At the BEEF-vdW level, ordered Cs1.5K0.25Na0.25S (space group I-42m, #121) shows a volume per atom of 44 A^3/atom.

According to SevenNet-l3i5 (machine-learned potential), PdAu6In2 (space group C2/m, #12) has a B0 of 115 GPa.

According to r²SCAN, the Pb_Ga defect in Ga4NPAs2 (space group I-42m, #121) (substitution level 1/16) has an a of 5.386 Å, a c-axis length of 10.64 Å, a mean dopant–nearest-neighbour distance of 2.378 Å and a relative variation of the volume per atom of 2.997 %.

According to r²SCAN, the neutral C_i defect in Y2AuZn3Ga4 (space group P-4m2, #115) (30-atom supercell, elemental reference states) has an energy of formation of 2.4 eV.

At the HSE06+D3(BJ) level, As substituting for S (site 8 of 8) in Hf2ZrTiS8 (space group P1) (1 in 16) shows a theoretical widest DOS gap near the Fermi level EF of 0.650 eV and a theoretical E_LUMO − E_HOMO of 0.000 eV.

At the OFR2 level, ScCuAlSn (space group Pmmm, #47) shows a DOS near EF (about ±0.4 eV) of 0.362 states/eV per atom.

At the PBEsol level, Ti2W2CN (space group I-4m2) shows an elastic stiffness constant C33 of 267.7 GPa, an elastic stiffness constant C44 of 98.76 GPa, a ν_VRH of 0.316, a longitudinal sound speed in the polycrystalline material of 5.756 km/s, a polycrystalline shear wave velocity of 2.988 km/s and a ΘD (elastic) of 431.9 K.

At the SOGGA level, BaZnGa2Al (space group I-4m2, #119) shows a DOS near EF (about ±0.4 eV) of 0.344 states/eV per atom.

At the PBE0 level, the neutral V_Cl defect (1-fold site) in TaCl3Br (space group Immm, #71) (simulation box of 30 atoms) shows a theoretical E_LUMO − E_HOMO of 1.594 eV, a total spin moment ms of the cell of 1 μ_B and a largest on-site spin moment of 0.362 μ_B.

At the HSE06 level, a (100)-oriented BaMg2AuSi surface (space group I4mm, #107) (6.8 Å thick) (remark: doubtful) shows a DOS near EF (about ±0.2 eV) of 0.452 states/eV per atom.

At the PET-OMat-S (machine-learned potential) level, the neutral Tl_i defect in TlGe3SbTe5 (space group Cm, #8) (30-atom supercell, elemental reference states) shows an energy of formation of 0.7 eV.

According to HSE06, a (100)-oriented ordered ZnSe0.2Te0.8 surface (space group I-4m2, #119) (8.5 Å thick) has a theoretical band gap of 2.5 eV.

According to PBEsol+D3(BJ), the (11-20) surface of LiBeAs (space group P63mc) (7.7 Å film) has a theoretical band gap of 1.1 eV.

According to MACE-MPA-0 (machine-learned potential), the neutral O_i defect in Ca2Pt7GaP3 (space group I-4m2, #119) (26-atom supercell, elemental reference states) has an energy of formation of -1.8 eV.

At the HSE06 level, the Ba_K defect (12-fold site) in K8Na3Tl13 (space group R-3m, #166) (substitution level 1/8) shows a DOS near EF (about ±0.4 eV) of 0.214 states/eV per atom.

Experiment gives CeSb (Fm-3m) a saturation moment per atom of 1 μB (field-aligned paramagnetic phase above the 1/3 plateau, single crystal, SQUID magnetometry). According to PBEsol, CeSb (space group Fm-3m) has a total magnetic moment per atom of 0.4 Bohr magnetons per atom.

At the HSE03+SOC level, a film, in (100) orientation, of Sc3SiN (slab thickness of about 9 Å, indexed in the ordered cell, Sc atoms nearest the surface replaced with Ga) shows a work function φ of 4.0 eV.

At the EAM (force field) level, a (001)-oriented Ti2TaW2Mo4 surface (space group C2/m, #12) (6.7 Å thick) shows a specific surface energy of 1.7 J/m².

At the r²SCAN level, Ti3SiO (space group Cmcm, #63) shows a DOS near EF (about ±0.2 eV) of 0.405 states/eV per atom.

According to r²SCAN, a (110)-oriented CoAg3Cu2 surface (space group C2/m, #12) (10.3 Å thick) has a specific surface energy of 1.3 J/m².

According to LDA, a (11-20)-oriented ordered Sc0.25In0.25Al0.5N surface (space group P3m1, #156) (6.6 Å thick) has an ionization potential of 5.2 eV.

At the r²SCAN level, Y5Ru2O12 (space group C2/m, #12) shows an effective mass of electrons of 1.30 m0.

At the HISS level, the Mg_Zn defect in ordered Cd0.25Hg0.5Zn0.25Te (space group P-42m, #111) (substitution level 1/4) shows a theoretical widest DOS gap near the Fermi level EF of 1.255 eV and a theoretical E_LUMO − E_HOMO of 1.255 eV.

According to PBEsol, a (001)-oriented In4Sn surface (space group P4/nbm, #125) (13.1 Å thick) has a DOS near EF (about ±0.2 eV) of 0.488 states/eV per atom.

At the PBEsol level, a (11-20)-oriented KTlO2 surface (space group R-3m, #166) (6.9 Å thick) shows a specific surface energy of 0.6 J/m².

At the LDA level, an ultrathin sheet of MnPdTe2 (space group R3m, #160) (1 monolayer) (remark: doubtful: it includes the strain energy of another functional's geometry) shows a formation energy of 0.1 eV/atom.

According to r²SCAN, MgCdTe2 (space group C2/m) has an a of 14.13 Å, a b-axis length of 4.252 Å and a c-axis length of 7.386 Å.

According to r²SCAN, WSi3C4 (space group Cm, #8) has a volume per atom of 11 A^3/atom.

According to PET-OMat-S (machine-learned potential), the neutral V_Y defect in YSc4AlN6 (space group Pmm2, #25) (48-atom supercell, elemental reference states) has an energy of formation of 7.9 eV.

At the MACE-MPA-0 (machine-learned potential) level, a (100)-oriented ZrNi2Cu surface (space group I4/mmm, #139) (3.8 Å thick) shows a specific surface energy of 1.7 J/m².

According to HSE06+D3, Sc2TeSeCl2 (space group C2/c, #15) has a volume per atom of 27 A^3/atom.

At the HISS level, an ultrathin sheet of Ga2Te5 (space group Cmc21, #36) (1 monolayer) (remark: doubtful) shows an effective mass of electrons of 0.24 m0.